DFT results

revPBE predicts that InPt2 (space group Fd-3m) has a D(E) averaged from about 0.2 eV below to about 0.2 eV above E<sub>F</sub> of 0.785 states/eV per atom.
LDA (VWN) predicts that NiRu<sub>7</sub> (space group Im-3m) has a D(E) averaged from about 0.2 eV below to about 0.2 eV above E<sub>F</sub> of 2.094 states/eV per atom.
LAK predicts that NbO<sub>4</sub>Ti (space group Imm2) has a D(E) averaged from about 0.2 eV below to about 0.2 eV above E<sub>F</sub> of 0.489 states/eV per atom, a DOS spin polarization near E<sub>F</sub> of 93.24 % and a largest single-site spin moment (m<sub>max</sub>) of 0.505 Bohr magnetons.
WC predicts that SiSn (space group P-6m2) has a D(E) averaged from about 0.2 eV below to about 0.2 eV above E<sub>F</sub> of 0.290 states/eV per atom.
optB88-vdW predicts that NbW (space group Cmmm) (12 GPa) (remark: doubtful: the k-mesh, or the interpolation on it, may be too coarse) has a D(E) averaged from about 0.2 eV below to about 0.2 eV above E<sub>F</sub> of 0.569 states/eV per atom.
PBE gives GaInPSb (space group R3m) ([11-20] axis strained uniaxially by -1.5%) a D(E) averaged from about 0.2 eV below to about 0.2 eV above E<sub>F</sub> of 0.163 states/eV per atom, an avg. Fermi velocity v<sub>F</sub> of 3.676 10⁵ m/s, a strain energy E<sub>s</sub> of 0.946 meV per atom and a σ (uniaxial, tension positive) of -0.750 GPa.
LDA predicts that Ti3Al5 (space group Pmmm) has a D(E) averaged from about 0.2 eV below to about 0.2 eV above E<sub>F</sub> of 0.597 states/eV per atom.
r2SCAN+rVV10 gives MoSSe<sub>3</sub>Ti (space group P3m1) (remark: doubtful) a D(E) averaged from about 0.2 eV below to about 0.2 eV above E<sub>F</sub> of 0.200 states/eV per atom.
r2SCAN gives Nb2Cr2CN (space group P4mm) (-4.5% uniaxial strain along [100]) a D(E) averaged from about 0.2 eV below to about 0.2 eV above E<sub>F</sub> of 0.365 states/eV per atom, a strain energy E<sub>s</sub> of 35.83 meV per atom and a σ (uniaxial, tension positive) of -23.41 GPa.
PBEsol gives Co<sub>6</sub>MoW (space group P-6m2) (15 GPa) a D(E) averaged from about 0.2 eV below to about 0.2 eV above E<sub>F</sub> of 0.879 states/eV per atom, a DOS spin polarization near E<sub>F</sub> of 0.66 % and a largest single-site spin moment (m<sub>max</sub>) of 0.222 Bohr magnetons.
AM05 gives Ni<sub>3</sub>Sb (space group P6<sub>3</sub>/mmc) a D(E) averaged from about 0.2 eV below to about 0.2 eV above E<sub>F</sub> of 0.798 states/eV per atom.
LAK predicts that CN<sub>3</sub>Nb<sub>4</sub> (space group Cmmm) (+3% shear deformation between [001] and [100]) has a D(E) averaged from about 0.2 eV below to about 0.2 eV above E<sub>F</sub> of 0.363 states/eV per atom.
LDA gives N<sub>3</sub>NbZr<sub>2</sub> (space group P-3m1) (+2% isotropic strain within the (0001) plane) a D(E) averaged from about 0.2 eV below to about 0.2 eV above E<sub>F</sub> of 0.373 states/eV per atom.
PBE predicts that Ta3Nb3Al4 (space group Amm2) has a D(E) averaged from about 0.2 eV below to about 0.2 eV above E<sub>F</sub> of 0.366 states/eV per atom.
PBE predicts that cubic antiperovskite CMgNi<sub>3</sub> (6 GPa) has a D(E) averaged from about 0.2 eV below to about 0.2 eV above E<sub>F</sub> of 0.862 states/eV per atom, a polarization-averaged intraband plasma energy of 3.365 eV and a product of resistivity and electron mean free path, averaged over directions of 11.12 10⁻¹⁶ Ω m². Measurements on CMgNi3 (Pm-3m) at ambient pressure find a plasma energy of 2.11 eV (polycrystal, 300 K, Drude-Lorentz fit to infrared conductivity).
optB86b-vdW predicts that Pd4GeSi3 (space group Pm) has a D(E) averaged from about 0.2 eV below to about 0.2 eV above E<sub>F</sub> of 0.296 states/eV per atom.
PBEsol predicts that AgH<sub>3</sub>Mg<sub>2</sub>O (space group P4/mmm) has a D(E) averaged from about 0.2 eV below to about 0.2 eV above E<sub>F</sub> of 0.076 states/eV per atom.
RPBE gives Ni (space group Fm-3m) ([001] axis strained uniaxially by +0.8%) a D(E) averaged from about 0.2 eV below to about 0.2 eV above E<sub>F</sub> of 1.669 states/eV per atom, an avg. Fermi velocity v<sub>F</sub> of 2.795 10⁵ m/s, a DOS spin polarization near E<sub>F</sub> of -80.34 % and a largest single-site spin moment (m<sub>max</sub>) of 0.648 Bohr magnetons. In experiments on unstrained Ni (Fm-3m), the ordered moment is 0.62 μB (for Ni, neutron scattering).
WC predicts that AlB<sub>4</sub>GaV<sub>4</sub> (space group Cmmm) (using the Mn<sub>4</sub>GaAlB<sub>4</sub> cell parameters) has a D(E) averaged from about 0.2 eV below to about 0.2 eV above E<sub>F</sub> of 0.843 states/eV per atom.
rev-vdW-DF2 gives BrNbSb (space group P-6m2) (+0.5% isotropic strain within the (0001) plane) a D(E) averaged from about 0.2 eV below to about 0.2 eV above E<sub>F</sub> of 0.694 states/eV per atom, a strain energy E<sub>s</sub> of 0.324 meV per atom and an average in-plane stress (tensile positive) of 0.673 GPa.
PW91 gives half-Heusler MnNiSb (space group F-43m) a D(E) averaged from about 0.2 eV below to about 0.2 eV above E<sub>F</sub> of 0.270 states/eV per atom, an avg. Fermi velocity v<sub>F</sub> of 7.545 10⁵ m/s, a DOS spin polarization near E<sub>F</sub> of 84.44 % and a largest single-site spin moment (m<sub>max</sub>) of 3.761 Bohr magnetons. Experiment gives it an ordered moment of 3.85 μB (half-Heusler, for Mn, spin moment only, XMCD sum rules).
PBE gives AuPdSn<sub>2</sub> (space group P-3m1) ([0001] axis strained uniaxially by -1.5%) a D(E) averaged from about 0.2 eV below to about 0.2 eV above E<sub>F</sub> of 0.416 states/eV per atom, an avg. Fermi velocity v<sub>F</sub> of 8.414 10⁵ m/s, a strain energy E<sub>s</sub> of 1.494 meV per atom and a σ (uniaxial, tension positive) of -1.586 GPa.
r2SCAN predicts that GeMgPSb (space group R3m) has a D(E) averaged from about 0.2 eV below to about 0.2 eV above E<sub>F</sub> of 0.538 states/eV per atom.
LDA predicts that FeCoMnNi (space group P4mm) (on the lattice of FeCoPtNi) has a D(E) averaged from about 0.2 eV below to about 0.2 eV above E<sub>F</sub> of 1.020 states/eV per atom, a DOS spin polarization near E<sub>F</sub> of -65.17 % and a largest single-site spin moment (m<sub>max</sub>) of 3.300 Bohr magnetons.